First-principles data

[r2SCAN] scheelite-type SrMoO4 (I41/a): average volume per atom = 15 Å³/atom; vs measured: volume = 14.59 Å³/atom (diffraction)
[PET-OMAD-S (machine-learned potential)] B2 AgSc: average volume per atom = 19 Å³/atom; vs measured: volume = 19.86 Å³/atom (diffraction)
[r2SCAN] NbZr3N4 (Pm-3m): average volume per atom = 12 Å³/atom
[PBEsol] In2AlN3 (P-3m1), -2.4% uniaxial strain along [0001]: average volume per atom = 11 Å³/atom
[r2SCAN] VHf2CN2 (P3m1): average volume per atom = 11 Å³/atom
[PBEsol] NbFeSb (F-43m): average volume per atom = 17 Å³/atom
[PBEsol] ordered Sc0.5Al0.5N (P4/nmm): average volume per atom = 10 Å³/atom
[PBEsol] chalcopyrite GaCuTe2: average volume per atom = 27 Å³/atom
[r2SCAN] WTa2N3 (P-6m2): average volume per atom = 11 Å³/atom
[LDA] half-Heusler SnCoTa: average volume per atom = 17 Å³/atom
[PET-MAD-S 1.6 (machine-learned potential)] CdSrSi (P-6m2): average volume per atom = 27 Å³/atom
[PBEsol] Zn5Sr (P6/mmm): average volume per atom = 18 Å³/atom; vs measured: Zn5Sr (Pnma): volume = 19.59 Å³/atom (diffraction)
[PET-OMAD-S (machine-learned potential)] BiCsSe2 (R-3m): average volume per atom = 33 Å³/atom
[PW91] ZrHfCN (P3m1): average volume per atom = 12 Å³/atom
[PET-MAD-S 1.6 (machine-learned potential)] alpha-Ti, (0001) in-plane biaxial strain of +1.6%: average volume per atom = 18 Å³/atom; vs measured: unstrained Ti (P63/mmc): volume = 17.66 Å³/atom (diffraction)
[MS2] NaAsCO (R3m): average volume per atom = 31 Å³/atom
[LDA] orthorhombic SiS2: average volume per atom = 23 Å³/atom; vs measured: volume = 24.96 Å³/atom (diffraction)
[SCAN] KLiS (P4/nmm): average volume per atom = 21 Å³/atom
[PBEsol] rock-salt CaO (Fm-3m): average volume per atom = 14 Å³/atom; vs measured: volume = 13.97 Å³/atom (293 K, diffraction)
[PBEsol] wurtzite MgTe: average volume per atom = 33 Å³/atom; vs measured: volume = 32.42 Å³/atom (diffraction)
[PBEsol] VTiGe2 (P4/mmm): average volume per atom = 16 Å³/atom
[PET-MAD-S 1.6 (machine-learned potential)] ZnNaSb (P4/nmm): average volume per atom = 24 Å³/atom; vs measured: volume = 24.61 Å³/atom (diffraction)
[r2SCAN] AlSrSiH (P3m1): average volume per atom = 19 Å³/atom
[PET-OMAD-S (machine-learned potential)] AlGa2As3 (I-4m2): average volume per atom = 23 Å³/atom
[LDA] NaCl-type LuN: average volume per atom = 13 Å³/atom; vs measured: volume = 13.53 Å³/atom (diffraction)
[PBE] TiRhAl2 (P4/mmm): average volume per atom = 15 Å³/atom
[r2SCAN] TiMoN (I-4m2): average volume per atom = 12 Å³/atom
[PET-MAD-S 1.6 (machine-learned potential)] K4ZnAs2 (R-3m), +2% biaxial strain in the (0001) plane: average volume per atom = 37 Å³/atom; vs measured: unstrained K4ZnAs2 (R-3m): volume = 36.67 Å³/atom (293 K, diffraction)
[PET-OMat-S (machine-learned potential)] CdBa (Pm-3m): average volume per atom = 39 Å³/atom
[SevenNet-0 (machine-learned potential)] ordered Ga0.5Al0.5N (P3m1), (11-20) in-plane biaxial strain of -1%: average volume per atom = 11 Å³/atom
[revPBE+D3(BJ)] BN (F-43m): average volume per atom = 6 Å³/atom; vs measured: volume = 5.91 Å³/atom (diffraction)
[PBEsol] zinc-blende CdTe (F-43m), +1.2% biaxial strain in the (001) plane: average volume per atom = 34 Å³/atom; vs measured: unstrained CdTe (F-43m): volume = 34.01 Å³/atom (diffraction)